DFT results

| formula | symmetry | system | functional | result | measured |
|---|---|---|---|---|---|
| RhAl | P6_3/mmc, #194 | - | r²SCAN | electron-phonon resistivity at 300 K 9 μΩ·cm | - |
| BeZnS2 | P-4m2, #115 | - | r²SCAN | E_f -1.1 eV/atom | - |
| D022 VNi3 | I4/mmm | - | GGA-PBEsol | electronic density of states near the Fermi level (within about 0.2 eV) 0.659 states/eV per atom; Fermi velocity averaged over the Fermi surface 2.750 10⁵ m/s; isotropic shear modulus μ (Hill approximation) 113.1 GPa; modulus of elasticity (Hill average) 293.5 GPa; single-crystal elastic constant C11 330.2 GPa; single-crystal elastic constant C12 209.7 GPa | - |
| diamond cubic Sn | - | +4.5% (001) biaxial strain | GFN1-xTB (tight binding) | atomic volume 35 Å^3/atom | unstrained Sn (Fd-3m): volume = 34.19 Å³/atom (diffraction) |